{"formula": "Ti2GaAl3", "sg": "R-3m", "xc": "PET-MAD-S 1.6 (machine-learned potential)", "C44 [GPa]": 88.46, "ν_VRH": 0.170, "isotropic aggregate VP [km/s]": 7.218, "polycrystalline shear wave velocity [km/s]": 4.554, "θD^el [K]": 597.9}
{"formula": "PS2", "sg": "C2", "xc": "LDA", "remark": "doubtful: it relaxed to a cell whose proportions differ from the given one's by over 8%", "average volume per atom [A^3/atom]": 20}
{"formula": "BeZn2S3", "sg": "Imm2", "xc": "AM05", "hole conductivity effective mass (directional harmonic mean) [m0]": 0.463}
{"formula": "MgTaRu2", "sg": "Fm-3m", "xc": "SG4", "remark": "without LO-TO splitting", "maximum zone-center phonon frequency (no LO-TO splitting) [cm-1]": 339}
{"formula": "ZrPt8", "sg": "I4/mmm", "xc": "r²SCAN-L", "heat of formation [eV atom⁻¹]": -0.5}
{"formula": "La3YO8", "sg": "Cm", "xc": "HSE06", "mass density [g cm⁻³]": 5.945, "mean nearest-neighbour distance [Å]": 2.035, "a-axis lattice constant [Å]": 13.92, "b lattice parameter [Å]": 4.033, "unit-cell parameter c [Å]": 6.731, "∠(a, c) of the conventional cell [deg]": 110.5}
{"formula": "CsNaMoCl6", "sg": "P312", "xc": "MACE-MPA-0 (machine-learned potential)", "minimum optical phonon frequency ω_min at the Γ point (imaginary modes negative) [cm-1]": 16.36}
{"formula": "In5AlAs6", "sg": "P3m1", "xc": "r2SCAN", "remark": "without LO-TO splitting", "maximum zone-center phonon frequency (no LO-TO splitting) [cm-1]": 355}
{"formula": "MgBe7S5Se3", "sg": "P3m1", "xc": "optB86b-vdW", "calculated band gap [eV]": 2.5}
{"formula": "ordered GdCuGe0.5Sn0.5", "sg": "P-6m2", "xc": "r2SCAN", "bulk modulus K [GPa]": 84}
{"formula": "NaNCO", "sg": "R3m", "case": "under an applied pressure of 5 GPa", "measured": "NaNCO (R3m) at ambient pressure: volume 13.93 Å³/atom (diffraction)", "xc": "PET-MAD-S 1.6 (machine-learned potential)", "average volume per atom [A^3/atom]": 12}
{"formula": "HfSi3C4", "sg": "R3m", "xc": "HSE06", "remark": "without LO-TO splitting", "maximum zone-center phonon frequency (no LO-TO splitting) [cm-1]": 904}
{"formula": "BaSnF6 (barium hexafluorostannate)", "sg": "R-3m", "case": "+2% [11-20] uniaxial strain", "xc": "r2SCAN", "remark": "without LO-TO splitting", "maximum zone-center phonon frequency (no LO-TO splitting) [cm-1]": 582}
{"formula": "Zr3C2N", "sg": "P-3m1", "xc": "MACE-MPA-0 (machine-learned potential)", "minimum optical phonon frequency ω_min at the Γ point (imaginary modes negative) [cm-1]": 127.9}
{"formula": "PdNiIn2", "sg": "Fm-3m", "xc": "HSE06", "remark": "doubtful: it includes the strain energy of another functional's geometry", "heat of formation [eV atom⁻¹]": -0.4}
{"formula": "TaNb2Mo3Al2", "sg": "C2", "xc": "PBEsol", "heat of formation [eV atom⁻¹]": -0.2}